According to r2SCAN, a (1 0 0)-oriented surface of TaV3Ru6 (P21/m) has a surface energy per unit area of 2.85 J/m^2. At the r2SCAN level, Ti4CuC3 (P63/mmc) (no spin) shows a calculated VBM–CBM gap of 0.00 eV. According to r2SCAN, the (111) surface of Cu12Al (Im-3) has a surface energy per unit area of 1.59 J/m^2. At the DD-RSH-CAM with spin-orbit coupling level, cubic trirubidium antimonide shows a calculated VBM–CBM gap of 1.47 eV. Experiment gives it a band gap of 1.0 eV (cubic, Li3Bi type, p-type). According to r2SCAN, the (11-20) surface of Al35Si2P35 (P3m1) has a surface energy per unit area of 0.93 J/m^2. According to r2SCAN, MgFeIr3Be (P3m1) has a K0 of 222 GPa. According to r²SCAN+rVV10, Li2PbTeO6 (Pnn2) has a calculated VBM–CBM gap of 2.06 eV. According to r2SCAN, Ag5AuAl4Si4O18 (I41/amd) has a cell volume per atom of 17.7 Å3/atom. At the r²SCAN+rVV10 level, Sc3In2Te6 (C2/m) shows a magnetic moment of 0.00 Bohr magnetons per atom. At the r2SCAN level, NaAlO2 (sodium aluminum dioxide) (Cc) shows a self-trapping energy EST of a hole of 1.13 eV and a single-particle level of the hole polaron measured from the VBM of 2.38 eV. According to r²SCAN+rVV10, Ca2YAgAsBr5 (P3m1) has a magnetic moment of 0.00 Bohr magnetons per atom. According to r2SCAN, PtCr2O6 (P42/mnm) has a crystallographic density Dx of 7.36 g/cm^3, a decomposition energy ΔEd (compound minus competing phases) of -5 meV/atom, a cohesive energy Ec of 4.97 eV/atom and a D(EF) of 0.33 per eV per atom. At the r²SCAN+rVV10 level, Mg30SnTe32 (P-43m) shows a magnetic moment of 0.00 Bohr magnetons per atom. According to r²SCAN+rVV10, Tl2S (P63/mmc) has a cell volume per atom of 30.5 Å3/atom. Experiment gives Tl2S (R3) a volume of 28.71 Å³/atom (diffraction). At the r²SCAN+U level, K2CaOsO6 (Fm-3m) shows a G of 52 GPa and an E-modulus of 131 GPa. At the r2SCAN level, BaAg7FeV7F48 (Cm) shows a formation enthalpy of -2.60 eV/atom.